Simulation summary

Compound & Symmetry & System & Method & Remark & Result & expt. \\
\hline
tetragonal InNi$_2$Mg & No. 123 & - & r2SCAN meta-GGA & - & unit-cell parameter a 4.252 Å; unit-cell parameter c 3.180 Å; calculated density 7.410 g/cc; mean nearest-neighbour distance 2.655 Å & - \\
tetragonal Cu$_2$NiSi & No. 139 & - & r2SCAN meta-GGA & - & unit-cell parameter a 3.439 Å; unit-cell parameter c 7.526 Å; calculated density 7.979 g/cc; mean nearest-neighbour distance 2.432 Å & - \\
tetragonal ordered Sc$_{0.5}$Al$_{0.5}$N & No. 141 & -4.5% biaxial strain in the (110) plane & HSE06 hybrid DFT & - & unit-cell parameter a 4.325 Å; unit-cell parameter c 7.973 Å; calculated density 4.462 g/cc; mean nearest-neighbour distance 1.942 Å; minimum first-shell distance around Sc 2.096 Å; d$_{max}$ from Sc to its first coordination shell 2.165 Å & - \\
hexagonal Cu$_3$Sc$_3$SiGe$_2$ & No. 189 & - & r2SCAN meta-GGA & - & unit-cell parameter a 6.471 Å; unit-cell parameter c 3.931 Å; calculated density 5.811 g/cc; mean nearest-neighbour distance 2.586 Å & - \\
Ba2Cu2SSe2 & C2/m & - & r2SCAN meta-GGA & - & unit-cell parameter a 12.31 Å; b lattice parameter 4.184 Å; unit-cell parameter c 7.777 Å; calculated density 5.738 g/cc; mean nearest-neighbour distance 2.598 Å; lattice angle β of the conventional cell 121.2 deg & - \\
beta-Lu$_2$Si$_2$O$_7$ & - & at 12 GPa & r2SCAN meta-GGA & - & unit-cell parameter a 6.679 Å; b lattice parameter 8.467 Å; unit-cell parameter c 4.621 Å; calculated density 6.705 g/cc; mean nearest-neighbour distance 1.704 Å; minimum first-shell distance around O 1.597 Å & Lu2Si2O7 (C2/m): a = 6.762, b = 8.835, c = 4.711 Å (293 K, X-ray diffraction, on the paper's own axes); Lu2Si2O7 (thortveitite type, monoclinic, C2/m) at ambient pressure: density 6.23 g/cm³ \\
cubic NbCrBa$_2$O$_6$ & No. 225 & - & r2SCAN meta-GGA & not the ground state & unit-cell parameter a 8.054 Å; calculated density 6.555 g/cc; mean nearest-neighbour distance 2.174 Å; avg. distance from O to its 2 NNs 2.013 Å & a = 8.055 Å (powder, Rietveld refinement) \\
tetragonal WSi & No. 129 & - & r2SCAN meta-GGA & - & unit-cell parameter a 3.167 Å; unit-cell parameter c 5.578 Å; calculated density 12.58 g/cc; mean nearest-neighbour distance 2.567 Å & - \\
Ca6Ni3PdRh2 & Immm & - & r2SCAN meta-GGA & doubtful: the k-mesh, or the interpolation on it, may be too coarse & unit-cell parameter a 4.814 Å; b lattice parameter 6.870 Å; unit-cell parameter c 14.43 Å & - \\
tetragonal ordered KMg$_{0.5}$Cd$_{0.5}$As & No. 115 & - & r2SCAN meta-GGA & - & unit-cell parameter a 4.545 Å; unit-cell parameter c 7.869 Å; calculated density 3.726 g/cc; mean nearest-neighbour distance 2.986 Å & - \\
trigonal InCuAg$_4$ & No. 156 & - & DFT (PBEsol) & - & unit-cell parameter a 2.928 Å; unit-cell parameter c 13.57 Å; calculated density 10.05 g/cc; mean nearest-neighbour distance 2.773 Å & - \\
hexagonal AlTa$_2$ZrC$_2$ & No. 186 & - & r2SCAN meta-GGA & - & unit-cell parameter a 3.183 Å; unit-cell parameter c 19.24 Å; calculated density 9.913 g/cc; mean nearest-neighbour distance 2.325 Å & - \\